Computed values

| compound | symmetry | system | lab value | method | remark | result |
|---|---|---|---|---|---|---|
| tetragonal SrPbTi₂O₆ | P4/mmm | biaxially strained by -2% in the (001) plane | - | vdW-DF-cx | doubtful | conduction-band effective mass 0.59 mₑ |
| Ta2CrSi6 | C222 | - | - | DFT (PBE) | - | crystal density 7.748 g/cm3; average nearest-neighbor distance 2.518 angstrom; length of lattice vector a 4.657 angstrom; lattice parameter b 8.248 angstrom; lattice constant c 6.499 angstrom; average distance from the Ta site to its 10 nearest neighbors 2.675 angstrom |
| monoclinic Hf₂ZrNbN₄ | P2/m | biaxially strained by +2.4% in the (001) plane | - | DFT (PBE) | - | length of lattice vector a 5.662 angstrom; lattice parameter b 3.268 angstrom; lattice constant c 5.475 angstrom; crystal density 10.43 g/cm3; average nearest-neighbor distance 2.266 angstrom; smallest first-neighbour distance of hafnium 2.248 angstrom |
| tetragonal Fe₂Co₃Au₃ | P4mm | - | - | DFT (r2SCAN) | - | volume per atom 14 Å^3/atom |
| Pb4Ge5C | R3m | on the lattice of Sn4Ge5C | - | DFT (r2SCAN) | - | electronic DOS in a window of about ±0.2 eV centered on the Fermi energy 0.248 states/eV per atom |
| Ag (silver) | - | - | volume 16.87 Å³/atom (diffraction) | rev-vdW-DF2 | - | volume per atom 17 Å^3/atom |
| ScSbSe2Te | R3m | - | - | GW (G0W0 from PBE) | - | calculated E_g^dir 0.807 eV |
| monoclinic Au₄N₃F₃ | C2 | - | - | PET-MAD-S 1.6 (machine-learned potential) | - | heat of formation 0.3 eV/atom |
| tetragonal Sr₃Sn₂Te₇ | I4/mmm | at a pressure of 2 GPa | - | DFT (PBEsol) | - | length of lattice vector a 5.457 angstrom; lattice constant c 26.63 angstrom; crystal density 5.836 g/cm3; average nearest-neighbor distance 2.933 angstrom; average distance from the Sr site to the atoms in its nearest-neighbour shell 3.531 angstrom |
| ErCoAgB2 | I-4m2 | - | - | DFT (PBE) | - | electronic DOS in a window of about ±0.2 eV centered on the Fermi energy 3.344 states/eV per atom; spin polarisation near the Fermi level -77.86 %; highest spin magnetic moment among all atomic sites 2.585 μB |
| rock-salt lanthanum antimonide | - | - | band gap 0 eV (NaCl type, a metal, no gap) | rSCAN | - | calculated bandgap 0.0 eV |
| tetragonal SrAl₂HfO₆ | I4̄2m | - | - | HSE06@PBE | - | calculated bandgap 5.1 eV |